{"formula": "O4 Te3", "sg": "Pmmm, No. 47", "case": "at 8 GPa", "xc": "HSE03", "calculated smallest direct gap [eV]": 1.114}
{"formula": "PbZrO2Se", "sg": "P4/mmm", "case": "at 20 GPa", "xc": "B3LYP", "remark": "doubtful: the cells may differ in a second way, such as a distortion that only some of them made, so their differences needn't come from the stated change", "calculated smallest direct gap [eV]": 1.960}
{"formula": "SiO2", "sg": "Ima2", "case": "+1.6% biaxial strain in the (001) plane, other dimensions held", "xc": "HSE06@PBE", "calculated smallest direct gap [eV]": 7.465, "observed": "unstrained SiO2 (P42/mnm): optical gap 8.75 eV (single crystal, 290 K, optical absorption threshold)"}
{"formula": "trigonal Se", "sg": "P3₂21, No. 154", "case": "-1.6% uniaxial strain along [11-20]", "xc": "LDA", "calculated smallest direct gap [eV]": 0.311, "observed": "unstrained Se (P3221): smallest direct gap 1.95 eV (at an unstated temperature)"}
{"formula": "palmierite-type Sr₃V₂O₈", "case": "+1.2% uniaxial strain along [0001]", "xc": "LDA", "calculated smallest direct gap [eV]": 3.727, "observed": "unstrained Sr3V2O8 (R-3m): band gap 3.45 eV (powder, 295 K, UV-visible diffuse reflectance)"}
{"formula": "rhombohedral LaAlO₃", "sg": "R3̄c, No. 167", "case": "at 2 GPa", "xc": "WC", "calculated smallest direct gap [eV]": 3.972, "observed": "LaAlO3 (R-3c) at ambient pressure: band gap 5.6 eV (single crystal, optical measurement)"}
{"formula": "Au1 Rb1", "sg": "Pm3̄m, No. 221", "case": "on the lattice of CsAu", "xc": "HSE06+D3(BJ)", "calculated smallest direct gap [eV]": 2.025}
{"formula": "Ge1 Mg1 N2", "sg": "P3m1, No. 156", "case": "-0.75% biaxial strain in the (0001) plane", "xc": "PBE+D3(BJ)", "calculated smallest direct gap [eV]": 0.281, "observed": "Ge1 Mg1 N2 (Pna21): band gap 4.28 eV (film, optical transmittance)"}
{"formula": "Br1 Cd1 Hg1 P1", "sg": "Pmm2, No. 25", "xc": "HSE06@PBE", "calculated smallest direct gap [eV]": 1.879}
{"formula": "Al6 Ga1 P7", "sg": "Cm, No. 8", "xc": "PBE0", "calculated smallest direct gap [eV]": 3.305}
{"formula": "CuAsBr4", "sg": "C2/m", "case": "at 1.5 GPa", "xc": "PBE+D3(BJ)", "calculated smallest direct gap [eV]": 0.316}
{"formula": "In1 N6 Sc5", "sg": "Cmmm, No. 65", "case": "+1.5% biaxial strain in the (100) plane, other dimensions held", "xc": "optB88-vdW", "calculated smallest direct gap [eV]": 0.584}
{"formula": "2H-GaAs", "xc": "AM05", "calculated smallest direct gap [eV]": 0.156, "observed": "GaAs (zincblende, F-43m): band gap 1.43 eV"}
{"formula": "ordered Ge₀.₂₅Si₀.₇₅O₂", "sg": "C2/m, No. 12", "case": "+2% uniaxial strain along [001]", "xc": "r2SCAN", "calculated smallest direct gap [eV]": 4.929}
{"formula": "ordered In₀.₂₅Ga₀.₃₇₅Al₀.₃₇₅N", "sg": "Pm, No. 6", "xc": "HSE06", "calculated smallest direct gap [eV]": 2.301}
{"formula": "Ca2 F2 O1", "sg": "Cmmm, No. 65", "case": "on the lattice of Sr2OF2", "xc": "LDA", "calculated smallest direct gap [eV]": 2.938}
{"formula": "Al5 As3 Ga1 Sb3", "sg": "Pm, No. 6", "xc": "HSE06@PBE", "calculated smallest direct gap [eV]": 1.189}
{"formula": "Ge1 S2", "sg": "P4₂/nmc, No. 137", "case": "-4.5% biaxial strain in the (001) plane, other dimensions held", "xc": "HSE06@PBE", "calculated smallest direct gap [eV]": 2.753}
{"formula": "Mg3ZnSe4", "sg": "P-6m2", "xc": "PW91", "calculated smallest direct gap [eV]": 0.635}
{"formula": "HgZn3Te4", "sg": "P3m1", "xc": "HSE06@PBE", "calculated smallest direct gap [eV]": 0.999}
{"formula": "Ba2 O6 Sn1 Ti1", "sg": "Pmm2, No. 25", "xc": "r2SCAN", "calculated smallest direct gap [eV]": 3.155}
{"formula": "MgZnO2", "sg": "P3m1", "case": "-3% uniaxial strain along [0001], other dimensions held", "xc": "HSE06@PBE", "calculated smallest direct gap [eV]": 3.712, "observed": "MgZnO2 (alloy, P63mc): band gap 4.5 eV (film)"}
{"formula": "As2 In7 P5", "sg": "Imm2, No. 44", "case": "Imm2 order with 29% unlike pairs", "xc": "HSE06+D3(BJ)", "calculated smallest direct gap [eV]": 1.050}
{"formula": "CdI2-type SnSe₂", "case": "-1.5% biaxial strain in the (0001) plane", "xc": "LDA", "calculated smallest direct gap [eV]": 1.072, "observed": "unstrained SnSe2 (P-3m1): smallest direct gap 1.62 eV (optical measurement)"}